Y3Pt3InSb2 (Imm2, no. 44) was studied in r2SCAN meta-GGA, where its bulk modulus equals 101 GPa.

Within r2SCAN meta-GGA, LiLaMg2 (Cmcm, no. 63) is found to have a bulk modulus of 32 GPa.

Sb3AsS6 (Pmc21) was studied in r2SCAN+rVV10, where its bulk modulus equals 28 GPa.

Li4ON2 (P4/mmm, no. 123) was studied in r2SCAN meta-GGA, where its bulk modulus equals 68 GPa.

Within r2SCAN+rVV10, BaPdS2 (Cmcm) is found to have a bulk modulus of 49 GPa.

Within r2SCAN meta-GGA, Ba2HgTe3 (Pnma, no. 62) is found to have a bulk modulus of 30 GPa.

When LaFeO3 (Pnma) is measured, the bulk modulus is 170 GPa (powder, 290 K, high-pressure neutron diffraction to 5.5 GPa). orthorhombic LaFeO3 was studied in r2SCAN+U, where its bulk modulus equals 176 GPa.

Within r2SCAN meta-GGA, Al3Ge2As3 (R3m, no. 160) is found to have a bulk modulus of 74 GPa.

Within r2SCAN+rVV10, Y3Pd7Au2 (P4/mmm) is found to have a bulk modulus of 142 GPa.

Within r2SCAN+rVV10, Na9RhSi6O18 (Pc, no. 7) is found to have a bulk modulus of 107 GPa.

Within r2SCAN+D4, AlZrTe3 (R3m, no. 160) is found to have a bulk modulus of 32 GPa.

Within r2SCAN meta-GGA, Y3BiN2 (P6_3/mmc, no. 194) is found to have a bulk modulus of 113 GPa.

HfTaAl6 (I4mm) was studied in r2SCAN meta-GGA, where its bulk modulus equals 126 GPa.

Ag6O8(SO4) (F-43m) was studied in r2SCAN meta-GGA, where its bulk modulus equals 124 GPa.

LiPr2FeO6 (P21/c) was studied in r2SCAN meta-GGA, where its bulk modulus equals 109 GPa.

Within r2SCAN meta-GGA, Li4CuZnSi2 (P-6m2, no. 187) is found to have a bulk modulus of 52 GPa.